Ge2Si3 (C2/m), (100) surface, 9.8 Å film, hydrogen-capped
functional: RPBE
remark: doubtful: it includes the strain energy of another functional's geometry
surface formation energy with respect to the bulk and H2 molecules: 0.120 J/m^2

Ta2O5 (Cmmm), (110) surface, 11.0 Å film
functional: HSE06@PBE
electron affinity: 3.44 eV
measured: Ta2O5 (phase not stated): electron affinity 3.2 eV

LaSb2FeO6 (R3)
functional: PBEsol
max. atomic spin moment ms: 3.914 Bohr magnetons

GeBi3SbSe7 (P3m1, trigonal), neutral Sb-on-Se antisite defect (site 5 of 7), 36-atom simulation cell, with respect to the elemental phases
functional: revTPSS
remark: doubtful: it includes the strain energy of another functional's geometry
formation energy: 1.61 eV

NbNO(100) surface (I4_1md, tetragonal), d_slab = 3.9 Å
functional: HSE06@PBE
calculated band gap: 3.29 eV
measured: NbNO (P21/c): band gap 2.3 eV (film, 40 nm, (100) face, absorption edge from transmittance and reflectance)

HgMnO3 (Pm-3m, cubic), neutral missing Mn atom, calculated in a cell of 40 atoms
functional: PBE+U
remark: doubtful
density of states N(E) averaged over approximately EF ± 0.4 eV: 0.604 states/eV per atom
spin polarization ratio near the Fermi energy: 76.57 %

Ta3Ge2Si4 (C2, monoclinic), neutral missing Si atom (next to 5 Si and 5 Ta), 27-atom simulation cell, with respect to the elemental phases
functional: MACE-MPA-0 (machine-learned potential)
formation energy: 1.74 eV

ordered Hf0.5Zr0.5Se2 (C2/m, monoclinic), 2D sheet, 2 layers thick
functional: PBE+D3(BJ)
mean distance to the closest neighbouring atom: 2.673 Å
thickness excluding van der Waals radii: 9.265 Å
average interlayer distance d: 6.079 Å

ordered PbS0.5Te0.25Se0.25 (Fmm2, orthorhombic)
functional: PBE
remark: doubtful: it includes the strain energy of another functional's geometry
mixing energy relative to Pb2STe and Pb2SSe in the Pmm2 structure: 7.397 meV per atom

AuAg(11-20) surface (R-3m, rhombohedral), d_slab = 8.8 Å
functional: PW91
density of states N(E) averaged over approximately EF ± 0.2 eV: 0.322 states/eV per atom

ordered W0.5Mo0.5(010) surface (Cmmm, orthorhombic), d_slab = 4.5 Å
functional: PBE
E_vac − EF: 4.46 eV

CdTeMoO6 (P-42_1m, tetragonal), 2D sheet, 2 layers thick
functional: PBEsol
electron affinity: 4.97 eV

MgCd2Zn3O6 (P3m1, trigonal), Al replacing Zn (site 3 of 3), Al doping level: 11.1%
functional: PBE
calculated energy gap between occupied and unoccupied states: 0.000 eV

ordered TiCoSb0.25As0.75 (P-43m, cubic)
functional: PBE
cell volume per atom: 15.3 A^3/atom

WS2 (P6_3/mmc, hexagonal), 2D sheet, 1L
functional: HSE06
calculated band gap: 2.45 eV
measured: WS2 (P63/mmc): optical gap 2.1 eV (monolayer)

NaLiS2 (C2/m)
functional: r²SCAN
remark: doubtful
direction-averaged hole mass mh (harmonic mean): 1.392 mₑ

GeSi3C3Sn (P3m1)
functional: LDA
density of states N(E) averaged over approximately EF ± 0.4 eV: 0.129 states/eV per atom

ordered W0.5Mo0.5S2, vanadium replacing Mo in a sheet, with 16.7% vanadium and +2% equibiaxial strain in the sheet plane
functional: PBE
E_vac − EF: 5.71 eV

CoFe (Cmmm), (010) surface, 12.1 Å film
functional: RPBE
net spin moment: 2.25 μ_B/atom

hieratite (K2SiF6), (110) surface, d_slab = 5.7 Å
functional: PBEsol
ionization potential: 8.29 eV

orthorhombic CaCl2 (Pnnm, orthorhombic), Te replacing Cl, 1 out of 16
functional: PBEsol
substitutional energy: 3.64 eV

Hf3ZrO8 (Pmm2), Sc substituting for Hf (site 1 of 2), 1 in 6
functional: PBE
remark: doubtful: it includes the strain energy of another functional's geometry
substitutional energy: 2.93 eV

PdTe2 (Pa-3, cubic), Cl replacing Te, 1 out of 16
functional: rev-vdW-DF2
lattice parameter a: 6.626 Å
average bond length at the dopant site (4 nearest neighbors): 2.855 Å
relative change in volume per atom: -0.629 %

PtPd2NiSi2Ge2 (Pm, monoclinic)
functional: LAK
remark: doubtful: it includes the strain energy of another functional's geometry
mixing energy relative to PtPd2NiGe4 and PtPd2NiSi4 in the Pm structure: 10.52 meV per atom

Cu2SeBr (R3m, rhombohedral)
functional: MACE-MPA-0 (machine-learned potential)
isotropic shear modulus μ (Hill approximation): 11.99 GPa
VRH Young's modulus: 32.86 GPa
elastic stiffness coefficient c11: 63.40 GPa
elastic stiffness coefficient c12: 34.11 GPa
elastic stiffness coefficient c13: 28.50 GPa
elastic stiffness coefficient c33: 71.04 GPa

Si3CGe2 (P3m1, trigonal), neutral missing Ge atom (site 2 of 2), 24-atom simulation cell, with respect to the elemental phases
functional: SevenNet-l3i5 (machine-learned potential)
formation energy: 0.92 eV

Mo2CoS4(100) surface (C2/m, monoclinic), d_slab = 5.6 Å
functional: PBE
surface energy σ: 2.37 J/m^2

FeGeSi (Ima2), (010) surface, 8.5 Å film
functional: PBEsol
density of states N(E) averaged over approximately EF ± 0.2 eV: 0.620 states/eV per atom
spin polarization ratio near the Fermi energy: -14.34 %
max. atomic spin moment ms: 1.155 Bohr magnetons

ordered Ga0.5Al1.5O3 (Cm, monoclinic), neutral missing O atom (site 2 of 6), 30-atom simulation cell, with respect to the elemental phases
functional: PBE
formation energy: 6.50 eV

FeAlO2Cl2 (Pmm2, orthorhombic)
functional: rev-vdW-DF2
remark: not the ground state
cell volume per atom: 15.4 A^3/atom

ordered Ga0.2Al0.8As0.8Sb0.2(11-20) surface (R3m, rhombohedral), d_slab = 8.3 Å
functional: PBE
surface energy σ: 0.58 J/m^2

CsMnI3 (P6_3/mmc, hexagonal), neutral missing I atom, 30-atom simulation cell, with respect to the elemental phases
functional: MACE-MPA-0 (machine-learned potential)
formation energy: 1.56 eV